Calculated properties

UWC₂ in No. 62, (102)-oriented surface by r²SCAN => surface energy per unit area 2.5 J/m^2
AgPtPS₂ in No. 36 by r²SCAN => average volume per atom 18 Å³/atom
cubic KZnF₃ by r²SCAN+rVV10 => theoretical VBM–CBM gap 4.6 eV
PbHfO3 in Amm2, (013) surface by r²SCAN+rVV10 => surface energy per unit area 1.4 J/m^2
SrNiGa₃ in No. 107 by r²SCAN => crystal elongation from the Wulff construction 1, flatness of the Wulff polyhedron 1, percentage of total facet area from the dominant form in the equilibrium morphology 48 %, weighted surface energy of the Wulff shape 0.97 J/m^2, 5 nm particle formation energy -0.315 eV/atom, sphericity of the Wulff shape 0.96
Hf₆FeGa₂ in No. 189 by GGA-PBEsol => net magnetic moment μ 0.0 Bohr magnetons per atom
Zr₄SiTe₂ in No. 140 by r²SCAN => formation energy -0.9 eV/atom
CdAl₃Sb₃Te in No. 160, neutral vacancy on the cadmium sublattice (VCd) by r²SCAN+rVV10 => M_tot(with vacancy) − M_tot(pristine) 0.89 Bohr magnetons
Ag₈Cd₄FeSn₃Se₁₂S₄ in No. 8 by r²SCAN+rVV10 => highest magnetic moment on any atom 3.44 Bohr magnetons, magnetic polarization J 0.06 T, abs(P(E_F)) 78 %, energy gain of the FM state over the most stable alternative spin configuration 21 meV per magnetic atom
tetradymite-type Bi₂TeSe₂ by HSE => theoretical VBM–CBM gap 1.2 eV; vs measured: Bi2TeSe2 (alloy, R-3m): band gap = 0.25 eV (ARPES at 10-80 K)
LiYGa₄ in No. 187 by r²SCAN => incompressibility 68 GPa
Y₁₅ScZr₁₆O₅₆ in No. 166 by r²SCAN => formation energy -3.8 eV/atom
CaCuSb in P63/mmc by r²SCAN => net transport spin polarization along the majority-spin direction 0.00 %, smallest unscreened plasma frequency for any polarisation direction 0.22 eV, maximum plasma frequency over all directions 0.44 eV, resistivity × electron MFP, best axis 904.2 10⁻¹⁶ Ω m², r.m.s. velocity on the Fermi surface 2.79 10⁵ m/s, ω_p,a 0.44 eV
Cu₂CdSn₃S₈ in No. 166 by r²SCAN+rVV10 => mass density 4.72 g cm⁻³, ΔE vs. competing phases -9 meV atom⁻¹, cohesive energy E_c 3.70 eV/atom
Ag₂ZnSnTe₄ in No. 82, (100)-oriented surface by the study of adsorption in HSE06+D4 (starting from r²SCAN+rVV10's structures) => CO adsorption energy (HSE06+D4) -0.45 eV
CeNi₂Si₂ in No. 139, (103)-oriented surface by RPBE => RPBE ΔE_ads(*H) -0.351 eV, DFT-RPBE CO adsorption energy -1.16 eV, RPBE ΔΔE_ads (H − CO) 0.81 eV
RbErS2 in R-3m, (10-14) surface by the study of adsorption in HSE06+D4 (starting from r²SCAN+rVV10's structures) => CO adsorption energy (HSE06+D4) -0.49 eV
Ba₃SrRu₂O₉ in No. 15, (001)-oriented surface by r²SCAN+rVV10 (remark: perhaps lowered by a distortion) => surface energy per unit area 1.0 J/m^2
CaF2-type CoSi₂ by r²SCAN => average volume per atom 13 Å³/atom; vs measured: volume = 12.87 Å³/atom (diffraction)
GdAl₂Ge₂ in No. 164 by r²SCAN (remark: the magnetic order is undecided) => net magnetic moment μ 1.4 Bohr magnetons per atom
Cu₃TaTeSe₃ in No. 160 by HSE06+D3 => formation energy -0.5 eV/atom
Dy₂AsSe in No. 59 by r²SCAN+rVV10 => incompressibility 88 GPa
CaScBi in No. 139 by r²SCAN => shear modulus μ 31 GPa, Young's modulus E 76 GPa
BiSc₇In₂₄S₄₈ in No. 146 by r²SCANh => formation energy -1.1 eV/atom